Calculated properties

Formula  Symmetry  System  Functional  Remark  Result  measured
LaHO2  P21/m  -  r²SCAN+D3(BJ)  -  E$_{form}$ -2.81 eV/atom  -
rhombohedral P2 Sc1 Y1  R$\bar{3}$m  -  DFT (LDA)  -  electronic density of states near the Fermi level (within about 0.2 eV) 0.134 states/eV per atom  -
orthorhombic Al1 Ga3 N2 P2  Cmm2  -  DFT (LDA)  -  volume 15.2 Å^3/atom  -
tetragonal O2 Rb2 Zn1  I4/mmm  -  DFT (LDA)  -  reciprocal of the direction-averaged inverse hole effective mass 1.719 m_e; G$_{VRH}$ 7.86 GPa; modulus of elasticity (Hill average) 22.15 GPa; C$_{11}$ 47.93 GPa; C$_{12}$ 29.30 GPa  -
trigonal Ge1 S4 Se6 Sn4  P3m1  -  rVV10  -  E$_{form}$ -0.31 eV/atom  -
hcp Ni  P63/mmc  +3% shear strain between [1-100] and [11-20]  HSE12  -  computed E$_{gap}$ 0.00 eV  unstrained Ni (phase not stated): band gap 0 eV (a metal, no gap)
tetragonal Ag1 As2 Ga3 Se2  P$\bar{4}$m2  -  DFT (LDA)  -  bulk modulus B$_0$ 71 GPa  -
tetragonal In1 Ti1  P4/mmm  -  PBEsol+DMFT  -  computed E$_{gap}$ 0.00 eV  -
cubic Ga1 Hf1 Rh1 Ru1  F$\bar{4}$3m  -  DFT (r2SCAN)  -  volume 15.1 Å^3/atom  -
CdZn4Te5  P3m1  -  DFT (LDA)  doubtful: it includes the strain energy of another functional's geometry  E$_{form}$ -0.38 eV/atom  -
orthorhombic Mg3 O8 V2  Cmce  biaxially strained by -0.5% in the (001) plane  GAM  -  elastic strain energy 0.361 meV atom⁻¹; mean in-plane stress (negative in compression) -1.031 GPa  -
tetragonal Be4 Cd1 S5  I$\bar{4}$m2  -  DFT-PBEsol  -  C$_{13}$ 65.56 GPa; C$_{33}$ 148.0 GPa; C$_{44}$ 54.77 GPa; Poisson's ratio (Voigt–Reuss–Hill average) 0.271; isotropic aggregate V$_P$ 6.876 km s⁻¹; polycrystalline transverse sound velocity 3.856 km s⁻¹  -
orthorhombic N2 Sc1 Ti2  Immm  -  MACE-MPA-0 (machine-learned potential)  -  E$_{form}$ -1.56 eV/atom  -
trigonal Cs1 H6 In1 Ru1  P312  -  MACE-MPA-0 (machine-learned potential)  -  E$_{form}$ -0.18 eV/atom  -
orthorhombic Al2 Co2 Ga1 Si1  Imma  -  DFT-PBEsol  -  minimum optical phonon frequency ω$_{min}$ at the Γ point (imaginary modes negative) 126.2 cm⁻¹  -
MAX-phase V$_2$CGe  -  at 9 GPa  DFT-PBEsol  -  electronic density of states near the Fermi level (within about 0.2 eV) 0.634 states/eV per atom  -
rhombohedral Cd1 Pb2 Sn1 Te4  R3m  ε_[0001] = +1%, uniaxial  DFT (r2SCAN)  -  elastic strain energy 0.409 meV atom⁻¹; uniaxial stress (+ tensile, − compressive) 0.423 GPa  -
monoclinic Bi1 Ge2 Sb1 Se5  Cm  ε_[100] = +1%, uniaxial  hybrid DFT (HSE06)  -  computed E$_{gap}$ 0.43 eV  -
cubic Sn1 Ti3  Pm$\bar{3}$m  -  BEEF-vdW  without LO-TO splitting  highest-frequency Γ mode without LO–TO splitting 238 cm⁻¹  -
monoclinic C1 La1 S1  C2/m  -  DFT (r2SCAN)  -  ω$_{max}$(Γ) of the simulation cell 1872 cm⁻¹  -
cubic Au1 N1 Ti3  Pm$\bar{3}$m  -  HISS  doubtful  volume 13.8 Å^3/atom  -
rhombohedral ordered Sn$_{0.5}$Si$_{0.125}$Ge$_{0.375}$  R3m  -  hybrid DFT (HSE06)  -  computed E$_{gap}$ 0.00 eV  -
GaAlTe3  Cmc21  -  rVV10  -  E$_{form}$ -0.31 eV/atom  -
triclinic K2 O5 S1 Se1  P1  -  DFT (LDA)  doubtful: it includes the strain energy of another functional's geometry  E$_{form}$ -1.67 eV/atom  -
rhombohedral Cu1 Fe2 I1 O6  R3  -  DFT (r2SCAN)  -  minimum optical phonon frequency ω$_{min}$ at the Γ point (imaginary modes negative) -28.41 cm⁻¹  -
tetragonal Ce1 Co2 P2  I4/mmm  -  MACE-MPA-0 (machine-learned potential)  -  ω$_{max}$(Γ) of the simulation cell 308.2 cm⁻¹  -
trigonal Cs1 F6 Li1 Zn1  P312  shear strain of +3% between the [11$\bar{2}$0] and [1$\bar{1}$00] directions  DFT (r2SCAN)  -  average nearest-neighbour interatomic distance 2.007 Å; maximum first-shell bond length around zinc 1.900 Å  -
tetragonal Ag1 Al3 Ba1  I4mm  -  hybrid DFT (HSE06)  doubtful: it includes the strain energy of another functional's geometry  E$_{form}$ -0.26 eV/atom  -
monoclinic Bi1 Cs1 Li1 Rb1  P2$_1$/m  -  r²SCAN+D3(BJ)-ATM  -  volume 42.3 Å^3/atom  -
tetragonal Ba1 Sr2 Zn1  P4/mmm  -  DFT-PBEsol  -  E$_{form}$ -0.06 eV/atom  -
AuCu  Pm-3m  -  EAM (force field)  -  volume 14.5 Å^3/atom  AuCu (P4/mmm): volume 14.39 Å³/atom (diffraction)
trigonal Au2 Pt3  P$\bar{3}$m1  biaxially strained by +3% in the (11$\bar{2}$0) plane  DFT-PBEsol  without LO-TO splitting  highest-frequency Γ mode without LO–TO splitting 140 cm⁻¹  -